Compound & Space group & Case & experiment & Theory & Remark & Atomic volume [Å3/atom] \\
\hline
InGaNAs & R3m, no. 160 & under biaxial strain of +1% in the (11$\bar{2}$0) plane & - & PET-OMat-S (machine-learned potential) & - & 19.6 \\
hexagonal graphite (C) & - & under biaxial strain of +3% in the (0001) plane & unstrained C (P63/mmc): volume = 8.82 Å³/atom (diffraction) & LDA & - & 9.0 \\
YScTa2O8 & P2 & +1.6% biaxial strain in the (001) plane & - & PBEsol & - & 12.3 \\
Cu3Au-type Pt$_{3}$Ni & - & - & - & PBEsol & - & 14.0 \\
NbNiSi4 & F222 & at 2 GPa & - & optB88-vdW & - & 14.1 \\
Ni4AgCuSn2 & R-3m & +1.6% biaxial strain in the (0001) plane & - & PET-OMat-S (machine-learned potential) & - & 14.3 \\
Ru$_{4}$Pt$_{2}$NiAl$_{7}$ & P4mm, no. 99 & under 2 GPa pressure & - & PBEsol & - & 13.1 \\
TaCoAl$_{2}$ & Fmmm, no. 69 & under uniaxial strain of +1.6% in the [010] direction & - & PBEsol & - & 14.4 \\
GaAl$_{2}$PAs$_{2}$ & P3m1, no. 156 & under 4.5 GPa pressure & - & PBEsol & - & 20.9 \\
Ag$_{2}$PdSn & Pm, no. 6 & under uniaxial strain of +1.6% in the [100] direction & - & MACE-MPA-0 (machine-learned potential) & - & 18.4 \\
NiRu & P4/mmm, no. 123 & - & - & LDA & - & 11.6 \\
SnZrSe$_{4}$ & I$\bar{4}$, no. 82 & - & - & r2SCAN & - & 32.9 \\
YSc$_{5}$N$_{6}$ & Pmmm, no. 47 & under biaxial strain of -1% in the (001) plane & - & MACE-MPA-0 (machine-learned potential) & - & 11.9 \\
Cs$_{2}$Au$_{2}$I$_{3}$Cl$_{3}$ & Fmm2, no. 42 & - & - & PBE & - & 39.2 \\
ordered Hg$_{0.5}$Mg$_{0.5}$S & P6$_{3}$mc, no. 186 & - & - & WC & - & 24.1 \\
Mo$_{3}$Ru$_{6}$Ni & P3m1, no. 156 & under uniaxial strain of +1.5% in the [1$\bar{1}$00] direction & - & PET-OMat-S (machine-learned potential) & - & 14.3 \\
Hf$_{2}$Ti$_{3}$CN$_{4}$ & R3m, no. 160 & - & - & MACE-MPA-0 (machine-learned potential) & - & 10.6 \\
Sc$_{2}$GaN$_{3}$ & P$\bar{3}$m1, no. 164 & - & - & PBEsol & - & 10.6 \\
Zr$_{3}$PtS$_{8}$ & R$\bar{3}$m, no. 166 & under biaxial strain of -2% in the (11$\bar{2}$0) plane & - & PBE & - & 22.1 \\
CuP$_{2}$ & P2$_{1}$/c, no. 14 & under biaxial strain of +1% in the (010) plane & unstrained CuP2 (P21/c): volume = 16.14 Å³/atom (diffraction) & SevenNet-l3i5+D3(BJ) (machine-learned potential) & - & 15.4 \\
Ga$_{3}$Al$_{2}$As$_{4}$Sb & R3m, no. 160 & - & - & r2SCAN+D4 & - & 23.7 \\
ZrWN$_{2}$ & R$\bar{3}$m, no. 166 & - & - & PBE & - & 11.1 \\
CsBrF & I4/mmm, no. 139 & under biaxial strain of +1.5% in the (001) plane & - & PBE & - & 31.2 \\
B2 ScPt & Pm$\bar{3}$m, no. 221 & - & volume = 17.48 Å³/atom (diffraction) & SevenNet-0 (machine-learned potential) & - & 18.1 \\
Pb$_{2}$FeNbO$_{6}$ & P4/mmm, no. 123 & under biaxial strain of -2.4% in the (001) plane & - & PBE & not the ground state & 12.8 \\
orthorhombic ZnSiN$_{2}$ & Pna2$_{1}$, no. 33 & - & - & MACE-MPA-0 (machine-learned potential) & - & 10.6 \\
Li$_{3}$SbTe$_{4}$ & Amm2, no. 38 & - & - & PBE & - & 25.9 \\
τ-boride Ni$_{21}$B$_{6}$Sn$_{2}$ & - & - & - & PBE & - & 10.2 \\
AlGaSe$_{2}$Te & R3m, no. 160 & - & - & LDA & - & 22.9 \\
YAg2ScH8 & I-4 & - & - & PET-MAD-S 1.6 (machine-learned potential) & - & 10.4 \\
NaYbTe2 & R-3m & - & - & PBE & - & 31.3 \\
NbW$_{2}$MoC$_{4}$ & Cmm2, no. 35 & - & - & PBEsol & - & 10.5 \\